{"compound": "ordered W0.75Mo0.25S2", "space_group": "No. 25", "system": "+1.6% isotropic strain within the (010) plane", "method": "PBE+D3(BJ)", "volume [Å³ per atom]": 17.9}
{"compound": "O3-type sodium chromium disulfide", "space_group": "No. 166", "system": "-1% isotropic strain within the (0001) plane", "method": "GGA-PBEsol", "remark": "without LO-TO splitting", "highest zone-center phonon frequency [cm⁻¹]": 326}
{"compound": "ordered ZrS1.25Se0.75", "system": "sheet", "method": "GFN1-xTB (tight binding)", "theoretical band gap [eV]": 0.82}
{"compound": "Mg2CdZnO4", "space_group": "No. 8", "method": "DFT-LDA", "remark": "doubtful: it includes the strain energy of another functional's geometry", "energy relative to the P4/mmm order [meV/atom]": -38.87}
{"compound": "AuGaSe2", "space_group": "No. 164", "method": "DFT-LDA", "density of states within about 0.2 eV of the Fermi level [states/eV per atom]": 0.380, "mean Fermi velocity [10⁵ m/s]": 5.775}
{"compound": "hcp aluminum", "system": "-1% isotropic strain within the (0001) plane", "method": "GGA-PBE", "lowest optical phonon at the zone centre (negative if imaginary) [cm⁻¹]": 130.7}
{"compound": "MoRu", "space_group": "No. 187", "system": "under an applied pressure of 2.5 GPa", "method": "rev-vdW-DF2", "lowest optical phonon at the zone centre (negative if imaginary) [cm⁻¹]": 135.6}
{"compound": "ordered ZnS0.5Se0.5", "space_group": "No. 115", "system": "-1.5% isotropic strain within the (110) plane", "method": "HSE06@PBE", "theoretical band gap [eV]": 2.53}
{"compound": "wurtzite gallium phosphide", "method": "DFT-LDA", "lowest optical phonon at the zone centre (negative if imaginary) [cm⁻¹]": 74.01}
{"compound": "TbAs", "space_group": "Fm-3m", "system": "-0.75% biaxial strain in the (001) plane", "measured": "unstrained TbAs (Fm-3m): volume 24.69 Å³/atom (diffraction)", "method": "GGA-PBEsol", "volume [Å³ per atom]": 23.5}
{"compound": "GaB3N2As2", "space_group": "No. 38", "method": "GGA-PBEsol", "formation energy [eV per atom]": 0.18}
{"compound": "Ti2VTa2C5", "space_group": "No. 166", "method": "r²SCAN", "formation energy [eV per atom]": -0.84}
{"compound": "NbMoCu6", "space_group": "No. 187", "system": "under an applied pressure of 8 GPa", "method": "PET-MAD-S 1.6 (machine-learned potential)", "volume [Å³ per atom]": 12.4}
{"compound": "α-sodium disulfide", "method": "GLLB-SC", "mean electron effective mass [electron masses]": 0.42}
{"compound": "WSeTe", "system": "sheet, uniaxially strained by +1% along a shortest lattice vector, transverse dimensions unchanged", "method": "GGA-PBEsol", "energy relative to the unstrained cell [meV/atom]": 1.124, "uniaxial stress, positive in tension [N/m]": 1.083}
{"compound": "HfZrCuP", "space_group": "No. 11", "method": "GGA-PBE", "density of states within about 0.2 eV of the Fermi level [states/eV per atom]": 0.656}
{"compound": "La2MnFeO6", "space_group": "No. 123", "method": "CHGNet 0.3.0 (machine-learned potential)", "lowest optical phonon at the zone centre (negative if imaginary) [cm⁻¹]": -118.0}
{"compound": "Sc2AlGaP4", "space_group": "No. 123", "method": "MS2", "density of states within about 0.2 eV of the Fermi level [states/eV per atom]": 0.250}
{"compound": "GaB2As2Sb", "space_group": "No. 156", "method": "DFT-LDA", "bulk modulus [GPa]": 102}
{"compound": "tetragonal sodium tantalate", "space_group": "No. 127", "measured": "NaTaO3 (orthorhombic, Pnma): band gap 4.1 eV (direct)", "method": "HSE06@PBE", "theoretical band gap [eV]": 4.07}
{"compound": "L12 Mg3In", "space_group": "No. 221", "method": "GGA-PBE", "remark": "without LO-TO splitting", "highest zone-center phonon frequency [cm⁻¹]": 230}
{"compound": "Zn3In2S6", "space_group": "No. 156", "system": "+0.75% axial strain in the [1-100] direction", "measured": "unstrained Zn3In2S6 (P3m1): band gap 2.8 eV (optical absorption)", "method": "HSE", "theoretical band gap [eV]": 0.84}
{"compound": "YGe2SbTe5", "space_group": "No. 156", "system": "-0.75% isotropic strain within the (0001) plane", "method": "HSE06@PBE", "theoretical smallest direct gap [eV]": 0.809}
{"compound": "tetragonal perovskite lead titanate", "measured": "static permittivity 200 (perovskite, approximate value)", "method": "GGA-PBEsol", "static dielectric constant": 77.6}